Calculated properties

compound; space group; case; functional; remark; result; experiment
TaWSSe3; P3m1; neutral Ta vacancy (VTa), supercell size: 24 atoms; optB88-vdW; -; mean density of states in a window of roughly ±0.4 eV centred on EF 0.308 states/eV per atom; -
SnGeSi; C2; -; DFT (PBEsol); -; atomic volume 25.2 Å3/atom; -
Cd4Hg2SSe5; P3m1; substitutional Bi on the Se site (BiSe) (site 2 of 5), 1 of 15 replaced; DFT (PBE); -; "lattice constant a 4.377 angstrom; c-axis lattice parameter 21.72 angstrom; mean distance between the dopant and its 4 nearest neighbours 2.888 angstrom; change in average atomic volume 1.590 %"; -
Cd2AsCl; P3m1; (11-20) slab, 9.0 Å thick film; DFT-LDA; -; E_vac − E_VBM 5.41 eV; -
Ti3F6Br4Cl2; C2/m; -; PBE+D3(BJ); doubtful: the cell and its end members may not have kept one structure; energy of mixing ΔE_mix (reference states: TiF2Cl2 and TiF2Br2, both in space group Cmmm) 0.244 meV/atom; -
AgCrSTe; Cm; -; PET-OMat-S (machine-learned potential); -; atomic volume 22.0 Å3/atom; -
Bi3SbSe2Te4; Cm; (010) slab, 8.6 Å thick film; DFT-LDA; doubtful: it includes the strain energy of another functional's geometry; specific surface energy 0.61 J m⁻²; -
ordered La2S1.5Se1.5; Pmc2_1; -; DFT-LDA; -; "computed largest energy gap near the Fermi level 0.229 eV; computed electronic gap between occupied and empty levels 0.229 eV"; -
B20 NiSi; -; (001) slab, 13.4 Å thick film; DFT (r2SCAN); -; workfunction 4.74 eV; NiSi (Pnma): work function = 4.82 eV
Ti2IrNiSi2; P21/m; -; MACE-MPA-0 (machine-learned potential); -; atomic volume 14.0 Å3/atom; -
Ta2O5; Cmmm; (010) surface, 6.6 Å film; HSE06@PBE; -; computed direct band gap 4.743 eV; bulk Ta2O5 (Amm2): band gap = 4.0 eV (powder, diffuse reflectance)
GeSiC; Imm2; (010) slab, 5.1 Å thick film; MACE-MPA-0 (machine-learned potential); -; specific surface energy 1.32 J m⁻²; -
cubic perovskite BaSnO3; -; substitutional Cl on the O site (ClO), 1 of 24 replaced; LAK; doubtful: it includes the strain energy of another functional's geometry; substitution energy 4.07 eV; -
SnCdSSe; R3m; 2D slab, 2-layer-thick film; rVV10; doubtful; electron affinity χ 4.58 eV; -
ordered Mg0.5Zn0.5O; P3m1; (11-20) slab, 9.9 Å thick film; PBE+D3; -; electron affinity χ 3.36 eV; -
SnGe2SeTe2; Cm; neutral Ge-on-Sn antisite defect (GeSn), 24-atom host supercell, chemical potentials taken from the elemental phases; MACE-MPA-0 (machine-learned potential); -; ΔEf 0.39 eV; -
ordered SnS0.5Se1.5; C2/m; -; PBE+D3(BJ); -; mean S–neighbor distance (3 nearest neighbors) 2.610 angstrom; -
ordered AlP0.75Sb0.25; R3m; -; DFT (PBEsol); -; computed bandgap energy 0.00 eV; -
YScN2; P4/mmm; (110) slab, 9.4 Å thick film; DFT (PBEsol); -; "⟨dNN⟩ 2.229 angstrom; geometric slab thickness excluding atomic radii 7.133 angstrom; minimum distance between any two atoms 2.114 angstrom"; -
TiSiO4; Imm2; -; DFT (PBEsol); -; computed bandgap energy 3.95 eV; -
CoPd; C2/m; (001) slab, 17.5 Å thick film; DFT (PBEsol); -; "⟨dNN⟩ 2.498 angstrom; geometric slab thickness excluding atomic radii 16.07 angstrom; minimum distance between any two atoms 2.431 angstrom"; -
tetragonal SiS2; -; neutral Si interstitial (Si_i), supercell size: 30 atoms; HSE06@PBE; -; "computed largest energy gap near the Fermi level 2.148 eV; computed electronic gap between occupied and empty levels 2.148 eV"; -
ZrSn2S6; C2/m; sheet, 1 layer; DFT-LDA; -; E_vac − E_VBM 6.75 eV; -
PtNiTe2; R3m; (11-20) slab, 3.9 Å thick film; DFT-LDA; -; electron affinity χ 5.02 eV; -